DFT results

r2SCAN run on sodium copper oxide (NaCu7O4) (C2/m, No. 12) finished: calculated widest gap near the Fermi level = 1.127 eV, calculated gap between filled and empty levels = 1.127 eV
rev-vdW-DF2 run on TaWS3Te (P3m1, No. 156) (remark: doubtful) finished: density of states within about 0.4 eV of the Fermi level = 0.387 states/eV per atom
PBE run on PbCd5Se2S3Te (Cm, No. 8) finished: volume = 30.7 Å³ per atom
HSE06 run on rubidium scandium oxide (RbScO2) (P6_3/mmc, No. 194), lead-for-scandium substitution, doped at 1 in 8, biaxially strained by -4.5% in the (0001) plane (remark: doubtful) finished: net spin moment of the cell = 0.500 μB, largest spin moment on one atom = 0.084 μB
PBEsol run on magnesium aluminum phosphide (MgAl7P8) (P-4m2, No. 115), distant pair (remark: doubtful: the moment doesn't fit the electron count, so bands are partly filled on this k-mesh) finished: net spin moment of the cell = 0.887 μB, largest spin moment on one atom = 0.044 μB
PBEsol run on α-PbO2-type germanium oxide, (001) surface, 7.2 Å thick film finished: calculated smallest direct gap = 2.044 eV; vs observed: bulk GeO2 (rutile, P42/mnm): band gap 4.68 eV (10 K, optical absorption)
r2SCAN run on Co-Fe-Ni compound Co3Fe2Ni (Pmm2, No. 25) finished: density of states within about 0.4 eV of the Fermi level = 0.820 states/eV per atom, spin polarisation near the Fermi level = -69.39 %, largest spin moment on one atom = 2.862 μB
LDA run on BiSb3Te6 (Pm, No. 6) (remark: doubtful: it includes the strain energy of another functional's geometry) finished: formation energy = -0.13 eV per atom
MACE-MPA-0 (machine-learned potential) run on WMoSi4 (P2), Nb substituting for W (site 2 of 2), 1 in 6 finished: substitution energy = -0.77 eV
PBE run on KBiS2 (R-3m), (11-20) surface, 8.3 Å film finished: mean distance to the nearest neighbour = 2.736 Å, distance between the film's outermost nuclei = 6.866 Å, shortest distance between two atoms = 2.575 Å
PBEsol run on diamond cubic tin, (001) surface, hydrogen-terminated film, 13.1 Å thick finished: electron affinity = 4.35 eV
rigid-ion Morse (force field) run on BaSrZrTiO6 (I-4, No. 82) (remark: doubtful) finished: volume = 13.4 Å³ per atom
WC run on NiCr2Te4 (C2/m), (001) surface, 17.9 Å film finished: work function = 4.57 eV
PBE+D4 run on thallous oxide (Tl2O) (R-3m, No. 166), atomically thin sheet, layer number N = 1 finished: electron affinity = 3.83 eV
PBEsol run on ilmenite sodium bismuthate(V), (11-20) surface, 5.6 Å thick film finished: surface energy = 0.75 J/m²
rigid-ion Morse (force field) run on Sn2SiGeO8 (Pm) finished: highest zone-centre vibration of the computed cell = 928.3 cm⁻¹, energy of mixing from SnSiO4 and SnGeO4 in the Pmn21 structure = 3.174 meV/atom
rev-vdW-DF2 run on NiAs-type nickel(II) telluride (P6_3/mmc, No. 194), gallium-for-nickel substitution, doped at 1 in 16, biaxially strained by +0.5% in the (0001) plane finished: density of states within about 0.4 eV of the Fermi level = 0.613 states/eV per atom
SevenNet-0 (machine-learned potential) run on Au-Cu-Sn compound AuCuSn2 (P-3m1, No. 164), (10-10) surface, 14.9 Å thick film finished: surface energy = 0.39 J/m²
SevenNet-l3i5 (machine-learned potential) run on magnesium zinc oxide (Mg5ZnO6) (C2/m, No. 12), nitrogen-for-oxygen substitution (next to 5 Mg and 1 Zn), 1 of 12 replaced finished: substitution energy = 5.18 eV
PBE0@PBE run on ZB indium(III) phosphide, (110) surface, 8.4 Å thick film finished: ionization energy = 5.97 eV; vs observed: ionisation energy 5.69 eV ((110) face, photoelectric threshold)
PW91 run on rock-salt ZnO (Fm-3m), (001) surface, 8.5 Å film finished: calculated band gap = 0.87 eV; vs observed: bulk ZnO (wurtzite, P63mc): band gap 3.37 eV (bulk)
PBE run on GaAlSb2 (Cm) finished: calculated band gap = 0.16 eV
r2SCAN+SOC run on HfZr3CN3 (Pmmm, No. 47) finished: density of states within about 0.4 eV of the Fermi level = 0.281 states/eV per atom
PBEsol run on CsTlP2S6 (Imm2, No. 44), (100) surface, 10.6 Å thick film finished: surface energy = 0.10 J/m²